DFT results

| Compound | Symmetry | Case | observed | Method | Remark | Ionization energy [eV] |
|---|---|---|---|---|---|---|
| rhombohedral CdAt2 | R-3m, No. 166 | 2D sheet, number of layers: 4 | - | r2SCAN+rVV10 | - | 6.0 |
| rhombohedral Sn2Ge3SeTe4 | R3m, No. 160 | (11-20) surface plane, thickness t = 4.3 Å | - | r2SCAN+rVV10 | - | 5.0 |
| monoclinic uranyl metaborate (UB2O6) | C2, No. 5 | 2D sheet, number of layers: 3 | - | r2SCAN+D3(BJ) | - | 8.3 |
| monoclinic PbMnBr4 | P2/m, No. 10 | 2D sheet, number of layers: 3 | - | r2SCAN+rVV10 | - | 6.7 |
| B2NP | Pmc21 | (110) surface, 5.0 Å film | - | DFT-PBEsol | - | 5.3 |
| NiCuF6 | R-3 | (11-20) surface, 12.2 Å film | - | r2SCAN+rVV10 | doubtful: the run may have ended in a false, metastable or unconverged electronic or spin state | 9.2 |
| orthorhombic Ge2SSe | Pmc2_1, No. 26 | 2D sheet, number of layers: 2 | Ge2SSe (alloy, Pnma): ionisation energy = 5.6 eV (XPS) | rev-vdW-DF2 | doubtful | 4.9 |
| Al5P3As2 | C2 | (100) surface, 17.6 Å film | - | rSCAN | - | 5.4 |
| SrSnS2 | P21/m | (010) surface, 4.1 Å film | - | HSE12s | - | 4.8 |
| rhombohedral Al5As3Sb2 | R3m, No. 160 | (11-20) surface plane, thickness t = 6.2 Å | - | DFT-PBEsol | - | 5.1 |
| tetragonal cadmium oxide (CdO) | I4/mcm, No. 140 | (100) surface plane, thickness t = 7.6 Å | - | DFT-r2SCAN | - | 5.1 |
| orthorhombic Sr2CdAs2 | Cmc2_1, No. 36 | (100) surface plane, thickness t = 8.8 Å | - | PBEsol+D3(BJ) | - | 3.7 |
| monoclinic Ga2Ti2O7 | P2_1/c, No. 14 | (010) surface plane, thickness t = 14.7 Å | - | r2SCAN+D3(BJ)-ATM | - | 7.6 |
| monoclinic KCl2 | C2/m, No. 12 | (001) surface plane, thickness t = 8.8 Å | - | DFT-PBEsol | - | 7.1 |
| monoclinic PtSe2Br2 | C2/m, No. 12 | 2D sheet, layer number N = 1 | - | DFT (LDA) | - | 6.0 |
| SrMgH4 | Cmc21 | (010) surface, 19.9 Å film | - | DFT (LDA) | - | 4.9 |